First-principles data

| Formula | Symmetry | Case | Theory | Remark | Result | observed |
|---|---|---|---|---|---|---|
| (100) tetragonal CoFeCeGe2 surface | I-4m2, #119 | film thickness 6.0 Å | DFT (PBE) | doubtful | calculated band gap 0.0 eV | - |
| monoclinic NiTi2HfSi4 | Pm, #6 | - | MS2 | doubtful: it includes the strain energy of another functional's geometry | energy of mixing from Ti3NiSi4 and Hf3NiSi4 in the Pm structure 29.20 meV/atom | - |
| (100) tetragonal Ni3Co surface | I4/mmm, #139 | film thickness 3.5 Å | DFT (PBEsol) | - | surface energy 2.6 J/m² | - |
| (010) fergusonite lanthanum niobate surface | C2/c, #15 | film thickness 11.4 Å | DFT (PBE) | - | calculated smallest direct gap 3.579 eV | bulk LaNbO4 (monoclinic fergusonite, C2/c): band gap = 4.35 eV (powder, UV-vis diffuse reflectance) |
| Ti2Co3Al3 | R3m | - | EAM (force field) | - | lowest optical phonon at the zone centre (negative if imaginary) 48.66 cm⁻¹ | - |
| trigonal Tl3As5O9 | P31m, #157 | 2D sheet, 1 layer thick | DFT-LDA | - | calculated smallest direct gap 2.112 eV | - |
| Li2TaNbO6 | R3 | Cd substituting for Li (site 1 of 2), 1 in 8 | DFT (PBE) | - | lattice constant a 5.264 Å; lattice constant c 13.95 Å; mean distance from the doped site to its 6 nearest neighbours 2.361 Å; change in volume per atom 2.974 % | - |
| monoclinic HfGeSi4N8 | Pm, #6 | - | GFN1-xTB (tight binding) | - | volume 12 Å³ per atom | - |
| SiSn | F-43m | - | SevenNet-l3i5 (machine-learned potential) | - | formation energy 0.2 eV per atom | - |
| orthorhombic ordered Sb2S1.5Se1.5 | Pmn21, #31 | 2D sheet, 2-layer stack | PBE+D3(BJ) | - | cleavage energy 0.6 J/m² | - |
| AlBP2 | Cm | (010) surface, 8.3 Å film | DFT (PBEsol) | - | surface energy 0.9 J/m² | - |
| (010) monoclinic SnNiLa2O6 surface | P21/c, #14 | film thickness 5.8 Å | DFT (PBE) | - | mean distance to the nearest neighbour 2.080 Å; distance between the film's outermost nuclei 4.990 Å; shortest distance between two atoms 1.972 Å | - |
| monoclinic ordered Ba0.75Sr0.25SiN2 | Cm, #8 | - | revPBE+D3(BJ) | - | mean electron effective mass 1.03 electron masses | - |
| rhombohedral Be2KBO3F2 | R32, #155 | neutral vacancy on the beryllium sublattice, 36-atom host supercell | r2SCAN meta-GGA | - | mean outward shift of the defect site's first shell of neighbours 0.095 Å; largest shift of a host atom 0.361 Å | - |
| monoclinic Hg3CdZn2Te6 | Cm, #8 | - | r2SCAN meta-GGA | - | shortest distance between two atoms 2.656 Å | - |
| tetragonal SnCuO2 | P4mm, #99 | 2D sheet, 3-layer stack | rev-vdW-DF2 | doubtful | density of states within about 0.2 eV of the Fermi level 0.299 states/eV per atom | - |
| Pt2Pb7Sn | Cm | Sb substituting for Pb (site 5 of 5), 14.3% Sb | DFT (PBEsol) | - | lattice constant a 9.476 Å; lattice constant b 9.315 Å; lattice constant c 5.916 Å; mean distance from the doped site to its 13 nearest neighbours 3.410 Å; change in volume per atom -1.096 % | - |
| (10-10) wurtzite cadmium selenide surface | - | film thickness 7.6 Å | WC | - | ionization potential 5.7 eV | CdSe (P63mc): ionisation energy = 6.62 eV (photoemission) |
| hexagonal CuAu | P-6m2, #187 | - | DFT (PBEsol) | doubtful: it includes the strain energy of another functional's geometry | formation energy 0.0 eV per atom | CuAu (phase not stated): formation enthalpy = -4.46 kcal/mol (298.15 K) |
| monoclinic Ga4InAlP4As2 | Cm, #8 | - | DFT (PBE) | - | calculated band gap 1.3 eV | - |
| (100) orthorhombic GaNi2As surface | Pmn21, #31 | film thickness 5.1 Å | DFT (PBE) | - | work function 4.7 eV | - |
| La2Ni2In | P4/mbm | neutral Ni-on-In antisite, 30-atom cell | r2SCAN meta-GGA | - | density of states within about 0.4 eV of the Fermi level 0.700 states/eV per atom | - |
| (0001) rhombohedral GaInO3 surface | R-3, #148 | film thickness 9.4 Å | PBE+D3(BJ) | - | calculated smallest direct gap 1.739 eV | bulk GaInO3 (β-Ga2O3 type, C2/m): band gap = 3.3 eV (approximate) |
| Sc2BC2 | I4/mmm | neutral N interstitial, under -0.75% of biaxial strain in the (001) plane, 25-atom cell, from the pure elements | PET-OMat-S (machine-learned potential) | - | formation energy 0.0 eV | - |